Computed values

crystal, symmetry, system, experimental value, theory, remark, result
ordered HfMo0.5W0.5O5, Pm, (001) in-plane biaxial strain of +1%, -, DFT-r2SCAN, doubtful, hole mass (harmonic mean over directions) 2.865 m_e
Sr2LuRuO6, P4/mmm, -, Sr2LuRuO6 (P21/c): volume = 13.36 Å³/atom (diffraction), DFT-r2SCAN, not the ground state, volume 14 Å³/atom
MnCo2B4, Immm, -, -, DFT-PBEsol, -, net magnetic moment 0.2 μB/atom
C5H8S3, C2/c, -, -, rVV10, -, lowest optical phonon at the zone centre (negative if imaginary) 31.63 cm⁻¹
W2Hf3C5, R-3m, -, -, DFT-PBEsol, -, density of states within about 0.2 eV of the Fermi level 0.323 states/eV per atom
Ir2CoPdSi2, P3m1, (0001) in-plane biaxial strain of -1%, -, optB88-vdW, -, net magnetic moment 0.1 μB/atom
Zr12Al5GaN6, P-62m, -, -, PET-OMat-S (machine-learned potential), without LO-TO splitting, highest zone-center phonon frequency 511 cm-1
Zr6GeSb2, P-6, -, -, DFT (LDA), doubtful: it includes the strain energy of another functional's geometry, energy relative to the P-62m order with 50% unlike pairs 76.19 meV/atom
D022 VAl3, I4/mmm, "+2% equibiaxial strain in (110), other strain components zero", -, DFT-r2SCAN, -, "density of states within about 0.2 eV of the Fermi level 0.221 states/eV per atom; mean Fermi velocity 2.023 10⁵ m/s; energy relative to the unstrained cell 12.02 meV/atom; mean in-plane stress, positive in tension 6.440 GPa"
Na3Ba3As2Bi, P-62m, under 1.5 GPa pressure, -, DD-r2SCANH, -, computed band gap 1.6 eV
GeSn6C, R3m, -, -, MACE-MPA-0 (machine-learned potential), -, bulk modulus 47 GPa
Al3Sb2As, Cmcm, -, -, SCAN, -, computed band gap 0.0 eV
Sn2C5Si, Pmm2, -, -, DFT-PBEsol, -, volume 13 Å³/atom
Ca4RuO6, R-3c, "uniaxially strained by -2.4% along [0001], zero transverse strain", -, DFT-HSE06, -, net magnetic moment 0.2 μB/atom
BaCr2O4, Imma, -, -, DFT-PBEsol, not the ground state, formation energy -2.1 eV/atom
CsUAgSe3, Cmcm, -, -, DFT-HSE06, -, largest spin moment on one atom 1.952 μB